Computed values

crystal  symmetry  system  method  V/N [Å³ per atom]  experimental value
RbLiCrO4  P63  -  PET-OMat-S (machine-learned potential)  17.2  volume 16.92 Å³/atom (diffraction)
C4H9Cl2F3O3PSSb  P21/c  -  SevenNet-l3i5+D3(BJ) (machine-learned potential)  13.3  volume 13.84 Å³/atom (193 K, diffraction)
3R-gallium selenide  -  +0.8% [1-100] uniaxial strain  rev-vdW-DF2  25.0  unstrained GaSe (P63/mmc): volume 24.13 Å³/atom (diffraction)
SrYF5  No. 71  -  DFT (PBEsol)  19.5  -
CsRbNiBr5  Imm2  -  DFT (PBEsol)  34.2  -
Ti4N5  I4/m  -  GFN1-xTB (tight binding)  9.4  -
Ir12Co2Ni  No. 87  -  DFT (PBEsol)  13.4  -
InGa6N4As3  No. 160  (0001)-plane biaxial strain: -1%  MACE-MPA-0 (machine-learned potential)  16.8  -
delafossite silver aluminate  No. 166  -1.5% [11-20] uniaxial strain  HSE06 hybrid DFT  10.9  unstrained AgAlO2 (P63/mmc): volume 11.09 Å³/atom (diffraction)
C8H2Cl4O4  C2/m  at 3 GPa  r2SCAN+D3(BJ)  12.3  -
scandium phosphide  No. 194  -  DFT (PBEsol)  18.8  ScP (Fm-3m): volume 18.74 Å³/atom (diffraction)
C6H8N2O2  No. 14  under 4.5 GPa  BEEF-vdW  7.8  C6H8N2O2 (P21/c) at ambient pressure: volume 9.13 Å³/atom (100 K, diffraction)
BaSrRu2O6  Imm2  +0.75% uniaxial strain along [001]  DFT (PBEsol)  12.3  -
ReNiSn  P-43m  -  DFT (PBEsol)  16.4  -
In6AlSb7  No. 160  -1.5% [1-100] uniaxial strain  r2SCAN meta-GGA  34.1  -
rock-salt gallium telluride  -  under 6 GPa  MACE-MPA-0 (machine-learned potential)  23.7  GaTe (C2/m) at ambient pressure: volume 29.94 Å³/atom (diffraction)
vacancy-ordered double perovskite cesium tellurium chloride  -  -  PET-OMAD-S (machine-learned potential)  31.6  volume 31.65 Å³/atom (diffraction)
C9H5F3MoO3  No. 1  under 2 GPa  PET-OMat-S+D3(BJ) (machine-learned potential)  10.8  C9H5F3MoO3 (P1) at ambient pressure: volume 12.06 Å³/atom (123 K, diffraction)
beta-cristobalite silica  No. 122  -  r2SCAN meta-GGA  14.9  SiO2 (P3221): volume 12.58 Å³/atom (298 K, diffraction)
Mn2FeCo4Ni5  No. 25  (001)-plane biaxial strain: -1.5%  DFT (PBEsol)  10.4  -
Ag7Ga  No. 69  -  GFN1-xTB (tight binding)  18.6  -
Ta3WB3  No. 160  under 6 GPa  DFT (PBEsol)  12.4  -
ordered Hf0.625Zr0.375N  No. 10  (001)-plane biaxial strain: -1.5%  MACE-MPA-0 (machine-learned potential)  11.7  -
Nb3TeCl7  No. 156  -  rev-vdW-DF2  24.3  -
Nb5Te4  No. 87  +2% [001] uniaxial strain  r2SCAN meta-GGA  22.3  unstrained Nb5Te4 (I4/m): volume 21.63 Å³/atom (diffraction)
vacancy-ordered double perovskite cesium platinum iodide  -  (111)-plane biaxial strain: +0.75%  optB88-vdW  39.8  unstrained Cs2PtI6 (Fm-3m): volume 40.73 Å³/atom (diffraction)
As4SO7  No. 2  under 4.5 GPa  r2SCAN+D3(BJ)  13.8  -
Zr2WAl  No. 123  -  SCAN  18.9  -
SrHfSb2  No. 166  -  r2SCAN meta-GGA  30.1  -
ordered Cd0.2Hg0.8S  No. 82  -  r2SCAN meta-GGA  26.0  -
ordered PbS0.25Se0.5Te0.25  No. 74  Imma ordering, 62% unlike pairs  DFT (PBEsol)  29.1  -
In4Al3As4P3  No. 160  under 6 GPa  r2SCAN meta-GGA  23.1  -